Calculated properties

compound, space group, system, functional, computed E_gap [eV], measured
HfO2, P42/nmc, +1.5% uniaxial strain along [100], HSE06@PBE, 6.38, unstrained HfO2 (phase not stated): band gap = 5.8 eV (approximate value)
Cu3Ni3Sn2, Amm2, biaxially strained by +1.5% in the (001) plane, optB88-vdW, 0.00, -
Ge2ScSbTe5, Cm, -, HSE06, 0.57, -
ordered Sc0.75Al0.25N, C2/m, "-2.4% biaxial strain in (001), no Poisson relaxation", HSE06, 1.19, -
Al5Co2MnPtNi, Pm, -, PBE, 0.00, -
ordered Hf0.5Zr0.5GeO4, I-4m2, cell parameters taken from HfZrSi2O8, PBE, 4.82, -
GaIn2P3, P3m1, "[0001] axis strained by +1.5%, remaining dimensions unchanged", LDA, 0.44, -
AlGaO3, Cm, biaxially strained by -1.5% in the (100) plane, PBE0@PBE, 5.83, "AlGaO3 (alloy, R-3c): band gap = 6.45 eV (film, XPS energy-loss onset)"